First-principles data

With HSE06@PBE, we obtain for AgAlO2 (R3m) (at 4.5 GPa) a calculated lowest direct band-gap energy E_dir of 3.171 eV.

Calculations on C2SiTi (P63mc) with GGA-PBE yield a hole effective mass (harmonic mean over directions) of 0.597 m_0.

Calculations on NiAs-type BaO (P63/mmc) (-1% biaxial strain in the (0001) plane) with GGA-PBE (remark: doubtful) yield a total (electronic + ionic) dielectric constant of 28. Measurements on unstrained BaO (Fm-3m) find a static permittivity of 31.1 (two-terminal capacitance at 1 MHz).

Calculations on ordered RuGe0.5Si0.5 (Pmn21) (same cell size and shape as Ni2GeSi) with DFT-LDA yield a DOS near E_F (about ±0.2 eV) of 0.730 states/eV per atom.

Calculations on Zr4Mo2ON (P-3m1) with GGA-PBE yield a density of 7.586 g/cc, a mean nearest-neighbour distance of 2.450 Å, a lattice parameter a of 3.218 Å, a c-axis lattice parameter of 14.33 Å and a ⟨d⟩ from the O site to its 6 NNs of 2.356 Å.

With GGA-PBE, we obtain for AgGe2Lu2 (P4/mbm) (same cell size and shape as AgY2Ge2) a mean nearest-neighbour distance of 2.770 Å and a ⟨d⟩ from the Lu site to its 15 NNs of 3.346 Å.

With PBE+D3(BJ), we obtain for chalcopyrite CuGaSe2 (I-42d) (-1.2% biaxial strain in the (001) plane) an energy relative to the unstrained structure of 1.583 meV atom⁻¹ and a mean biaxial stress (tension positive) of -0.972 GPa.

Calculations on Si2TiV (Cmmm) with LDA (VWN) yield a DOS near E_F (about ±0.2 eV) of 0.658 states/eV per atom.

Calculations on Mg3P (Pm-3m) with DFT-LDA yield a polycrystalline Poisson's ratio ν (Hill average) of 0.346, a v_L (polycrystal) of 5.866 km/s, a S-wave velocity of the polycrystalline material of 2.845 km/s and a Debye temperature Θ_D from the average sound velocity of 360.6 K.

With GFN1-xTB (tight binding), we obtain for ordered In0.2Ga0.8As (R3m) (remark: without LO-TO splitting) a highest-frequency Γ mode without LO–TO splitting of 256 cm⁻¹.

With optB86b-vdW, we obtain for Rh2Co4Ni (Imm2) (-2.4% biaxial strain in the (100) plane) a calculated energy band gap of 0.0 eV.

Calculations on BrCl2CsPb perovskite (P4/mmm) (-2% (100) biaxial strain) with GLLB-SC yield an electron band mass of 0.24 m_0.

With PBE0@PBE, we obtain for CsCl-type cesium iodide (under an applied pressure of 8 GPa) a calculated energy band gap of 5.2 eV. In experiments on CsI (Pm-3m) at ambient pressure, the band gap is 6.2 eV.

With rVV10, we obtain for BrGa2N (P-6m2) an atomic volume of 22 Å³/atom.

Calculations on alpha′-Ag3In with PET-OMAD-S (machine-learned potential) yield an arithmetic mean of the Voigt and Reuss shear moduli of 21.00 GPa, a Hill-averaged Young's modulus of 58.62 GPa, a ΔE (vs. P-6m2 phase) of -87.45 meV atom⁻¹, a polycrystalline Poisson's ratio ν (Hill average) of 0.396, a v_L (polycrystal) of 3.448 km/s and a S-wave velocity of the polycrystalline material of 1.431 km/s. When Ag3In (alloy, P63/mmc) is measured, the Young's modulus is 82.3 GPa (303 K, nanoindentation).

Calculations on alpha-quartz germanium dioxide (P3221) with RPBE yield an atomic volume of 15 Å³/atom. In the lab, it shows a volume of 13.53 Å³/atom (diffraction).

With GGA-PBEsol, we obtain for Si4Ta3V (Pmmm) a DOS near E_F (about ±0.2 eV) of 0.478 states/eV per atom.

Calculations on FeMnPt2 (P4/mmm) (same cell size and shape as MnFeNi2) with GGA-PBEsol yield a calculated energy band gap of 0.0 eV.

With DFT-LDA, we obtain for CoMnP (P-62m) a calculated energy band gap of 0.0 eV.

Calculations on ordered GaAs0.2Sb0.8 (P4/mmm) with r2SCAN meta-GGA (remark: doubtful) yield a DOS near E_F (about ±0.2 eV) of 0.418 states/eV per atom.

Calculations on ordered W0.75Mo0.25O3 (Pmm2) (under biaxial strain of -2.4% in the (001) plane, other dimensions fixed) with GGA-PBE yield an energy relative to the unstrained structure of 27.10 meV atom⁻¹ and a mean biaxial stress (tension positive) of -12.53 GPa.

With GGA-PBE, we obtain for a nanosheet of indium monoselenide (InSe) (biaxially strained in plane by +2%) an energy relative to the unstrained structure of 5.314 meV atom⁻¹ and a mean normal membrane stress (tension positive) of 1.152 N/m.

Calculations on SrZrPt4 (F-43m) (+1.5% biaxial strain in the (110) plane, other dimensions held) with GGA-PBEsol yield a mean nearest-neighbour distance of 2.822 Å, a shortest Pt nearest-neighbour distance of 2.681 Å and a longest Pt bond length in the first coordination shell of 2.728 Å.

Calculations on HfK2MgO4 (C2/m) (uniaxial strain ε = +2% along [001]) with GGA-PBE yield an atomic volume of 14 Å³/atom.

Calculations on Fe8Ni3Pt (P-3m1) with EAM (force field) yield a second-order elastic constant C44 of 37.78 GPa, a polycrystalline Poisson's ratio ν (Hill average) of 0.372, a v_L (polycrystal) of 4.458 km/s, a S-wave velocity of the polycrystalline material of 2.013 km/s and a Debye temperature Θ_D from the average sound velocity of 297.9 K.

With PET-MAD-S 1.6 (machine-learned potential), we obtain for θ-tantalum nitride (remark: without LO-TO splitting) a highest-frequency Γ mode without LO–TO splitting of 502 cm⁻¹.

Calculations on h-scandium nitride with GGA-PBEsol yield an incompressibility of 172 GPa. Experiment gives ScN (Fm-3m) a bulk modulus of 221 GPa (powder, synchrotron XRD in a diamond anvil cell to 53.9 GPa).

With LAK, we obtain for molybdenum (Mo) an incompressibility of 244 GPa. In experiments on it, the bulk modulus is 272.5 GPa (bcc).

With GGA-PBE, we obtain for MoNW (R3m) (under an applied pressure of 6 GPa) a DOS near E_F (about ±0.2 eV) of 0.541 states/eV per atom and an average electron speed at the Fermi level of 4.070 10⁵ m/s.

Calculations on HfMo2N3 (C2/m) (ordering with C2/m symmetry, 50% of pairs unlike) with GGA-PBE yield a DOS near E_F (about ±0.4 eV) of 0.294 states/eV per atom.

Calculations on SbScSeTe2 (P21/m) (under biaxial strain of -4.5% in the (001) plane, other dimensions fixed) with HSE06 hybrid DFT yield a calculated energy band gap of 1.1 eV.

Calculations on H2InFeS4 (Pm) with PBE+U yield a DOS near E_F (about ±0.4 eV) of 0.320 states/eV per atom.